Computed values

With B3LYP, we obtain for monoclinic GaTe in C2/m (remark: it relaxed far from the starting structure; the highest polar mode's) a TO(Γ) frequency of 263 1/cm.
Calculations on orthorhombic La2ZrS5 in Pnma with HSE06 hybrid DFT yield a formation energy from the elements of -2.22 eV/atom.
With revPBE+D3, we obtain for half-Heusler MnPtSn in F-43m a cell length a of 6.130 Å. As measured, it has a = 6.25 Å (cubic half-Heusler, 300 K, powder XRD).
Calculations on chalcopyrite AgInSe2 (structure relaxed with r2SCAN+rVV10) with CAM-B3LYP yield a calculated Eg^dir of 3.29 eV. Measurements on it find a band gap of 1.2 eV.
Calculations on MnP-type PtSi with optB88-vdW yield a formation energy from the elements of -0.59 eV/atom. In experiments on it, the formation enthalpy is -120 kJ/mol (298.15 K).
Calculations on monoclinic Pb2Nb2O3(SeO3)4 in C2/c with rev-vdW-DF2 yield a volume of 15.7 Å^3/atom. Experimentally, it has a volume of 15.45 Å³/atom (293 K, diffraction).
With PBE+D3, we obtain for cubic Ca3Al2Si3O12 in Ia-3d a compression modulus of 160 GPa. Measurements on it find a bulk modulus of 168 GPa (grossular, powder, static compression XRD).
With r2SCAN0, we obtain for cubic Ni2ZrAl in Fm-3m a cell length a of 6.068 Å. As measured, it has a = 6.123 Å (Cu2MnAl type).
Calculations on nickelphosphide (Ni3P) with revPBE yield a formation energy from the elements of -0.42 eV/atom. In experiments on it, the formation enthalpy is -50.2 kcal/mol (298 K).
With r2SCAN+D4, we obtain for monoclinic ZrS3 in P21/m (remark: without LO-TO splitting) a highest Γ-point phonon frequency of 541 1/cm. As measured, it has a highest zone-centre phonon of 525 cm⁻¹ (Raman).
With B3LYP, we obtain for hexagonal CaZnOS in P63mc a formation energy from the elements of -2.12 eV/atom.
With PET-OMATPES (a learned potential that was trained on r2SCAN), at its own relaxed structure and not DFT's, we obtain for 1T-PtS2 a volume of 20.5 Å^3/atom. When PtS2 (P-3m1) is measured, the volume is 18.26 Å³/atom (diffraction).